{"formula": "GeScSbTe4", "sg": "R3m", "case": "-0.8% biaxial strain in the (0001) plane", "xc": "DFT-LDA", "atomic volume [Å³/atom]": 28.3}
{"formula": "Li2TaNbO6", "sg": "#148", "xc": "DFT (PBEsol)", "atomic volume [Å³/atom]": 10.7}
{"formula": "MoPd3Si4", "sg": "#6", "case": "P = 8 GPa", "xc": "DFT (PBE)", "atomic volume [Å³/atom]": 14.3}
{"formula": "anatase (TiO2)", "case": "biaxially strained by +2% in the (001) plane", "experimental value": "unstrained TiO2 (I41/amd): volume = 11.37 Å³/atom (298 K, diffraction)", "xc": "r2SCAN meta-GGA", "atomic volume [Å³/atom]": 11.5}
{"formula": "wurtzite GaN", "sg": "P63mc", "case": "+1% biaxial strain in the (0001) plane", "experimental value": "unstrained GaN (P63mc): volume = 11.52 Å³/atom (diffraction)", "xc": "r2SCAN meta-GGA", "atomic volume [Å³/atom]": 11.5}
{"formula": "Zr3CN", "sg": "R3c", "case": "+1% biaxial strain in the (10-10) plane", "xc": "DFT (PBE)", "atomic volume [Å³/atom]": 15.2}
{"formula": "ZrPtGe", "sg": "F-43m", "experimental value": "ZrPtGe (Pnma): volume = 16.91 Å³/atom (295 K, diffraction)", "xc": "DFT (PBE)", "atomic volume [Å³/atom]": 20.0}
{"formula": "BiSbSeTe2", "sg": "#12", "case": "biaxially strained by +0.8% in the (100) plane", "xc": "r²SCAN+D3(BJ)", "atomic volume [Å³/atom]": 32.2}